Q: What does r2SCAN+rVV10 give for C32H40N2S2 in P-1?
A: The volume is 8.7 Å³ per atom.
When it is measured, the volume is 9.28 Å³/atom (100 K, diffraction).

Q: What does r²SCAN give for Y3Ir3In2Sn in #38?
A: The volume is 21.2 Å³ per atom.

Task: estimate the r²SCAN result for Sr2ZnRhO6 in #148.
Answer: volume 12.2 Å³ per atom

Q: What does r²SCAN give for Pt2Ag5 in C2/m?
A: The volume is 16.6 Å³ per atom.

Task: estimate the r2SCAN+rVV10 result for BaHgSiS4 in Ama2.
Answer: volume 25.8 Å³ per atom

Q: What does r²SCAN give for CaMg5Ag2 in #71?
A: The volume is 23.4 Å³ per atom.

Task: estimate the r2SCAN+rVV10 result for Y4TeSe3 in Pm-3m.
Answer: volume 25.1 Å³ per atom

Task: estimate the r2SCAN+U+rVV10 result for Tl3Cu2Br2Cl5 in #139.
Answer: volume 24.9 Å³ per atom

Task: estimate the r²SCAN result for MgPd3Al9 in #12.
Answer: volume 16.1 Å³ per atom

Q: What does r²SCAN give for CaAg2Au8 in #12?
A: The volume is 18.2 Å³ per atom.

Q: What does r²SCAN give for LiMnNpO6 in #102?
A: The volume is 10.9 Å³ per atom.

Task: estimate the r²SCAN result for BaLaAgO3 in #11.
Answer: volume 20.4 Å³ per atom

Q: What does r²SCAN give for CuAuGa2S4 in I-4?
A: The volume is 19.8 Å³ per atom.

Q: What does r²SCAN give for Mg2CuAg in #225?
A: The volume is 16.7 Å³ per atom.

Task: estimate the r²SCAN result for ZrTa3V8 in #156.
Answer: volume 15.3 Å³ per atom

Q: What does r2SCAN+rVV10 give for Tl5BiS4 in #12?
A: The volume is 28.4 Å³ per atom.

Q: What does r2SCAN+rVV10 give for K5AuO2Br2 in #55?
A: The volume is 25.4 Å³ per atom.

Task: estimate the r²SCAN result for Ru2Sn3 in Pcca.
Answer: volume 19.1 Å³ per atom
As measured, Ru2Sn3 (P-4c2) has a volume of 18.88 Å³/atom (diffraction).

Q: What does r²SCAN give for K2NaBiO4 in I-4?
A: The volume is 18.9 Å³ per atom.

Q: What does r²SCAN give for Ce3Re2N6 in I4/mmm?
A: The volume is 13.3 Å³ per atom.

Q: What does r2SCAN+rVV10 give for C8H7BrO2Ru in P-1?
A: The volume is 11.6 Å³ per atom.
As measured, it has a volume of 12.71 Å³/atom (298 K, diffraction).

Task: estimate the r2SCAN+rVV10 result for C28H16Br4N4 in #2.
Answer: volume 11.6 Å³ per atom

Q: What does r²SCAN give for Pd5PtAg6 in #71?
A: The volume is 16.0 Å³ per atom.

Task: estimate the r²SCAN result for YCu4Sn in F-43m.
Answer: volume 15.7 Å³ per atom

Task: estimate the r2SCAN+rVV10 result for Cs3Sr2Br5Cl2 in #139.
Answer: volume 41.7 Å³ per atom

Q: What does r2SCAN+rVV10 give for Na2Pa2PuSe6 in #12?
A: The volume is 28.5 Å³ per atom.

Q: What does r2SCAN+rVV10 give for Ba4TiBi4 in #218?
A: The volume is 41.9 Å³ per atom.

Q: What does r²SCAN give for lanthanum(III) formate in #160?
A: The volume is 10.7 Å³ per atom.

Task: estimate the r²SCAN result for HfVInC in #186.
Answer: volume 15.5 Å³ per atom

Q: What does r²SCAN give for Mn2Pt3Ga in #12?
A: The volume is 14.7 Å³ per atom.

Task: estimate the r²SCAN result for Na2CuV2O4F6·2H2O in #14.
Answer: volume 10.3 Å³ per atom

Task: estimate the r²SCAN result for SrIr3Si2 in #74.
Answer: volume 16.6 Å³ per atom